Within HSE06@PBE, ferroelectric orthorhombic hafnium dioxide is found to have a theoretical min. direct gap of 6.581 eV. As measured, HfO2 (monoclinic, P21/c) has a smallest direct gap of 5.61 eV (powder, 300 K, diffuse reflectance).
AgLiSb2F12 (R-3m) (at 7.5 GPa) was studied in HSE06@PBE, where its theoretical min. direct gap equals 3.656 eV.
NbNa₃O₈ (#121) was studied in HSE06@PBE, where its theoretical min. direct gap equals 5.122 eV.
Within HSE06@PBE, GeSiN₂O (#4) (+2.4% biaxial strain parallel to (001), zero out-of-plane strain) is found to have a theoretical min. direct gap of 4.910 eV.
Sn₄S₅Se₃ (#156) (ε_biax = -1.5% in the (0001) plane) was studied in r²SCAN+rVV10, where its theoretical min. direct gap equals 0.924 eV. Experiment gives unstrained SnS1.25Se0.75 (alloy, P-3m1) an optical gap of 1.71 eV (300 K, piezoreflectance).
Within DFT (PBE), Ti₃HfS₈ (#115) (in the HfZr₃S₈ lattice) is found to have a theoretical min. direct gap of 0.227 eV.
Within PBE+D3(BJ), HgMgS₂ (#115) (-3.6% biaxial strain parallel to (001), zero out-of-plane strain) is found to have a theoretical min. direct gap of 1.310 eV.
Within HSE06@PBE, Si2GeO6 (C2) (-1.6% biaxial strain in the (010) plane) is found to have a theoretical min. direct gap of 6.749 eV.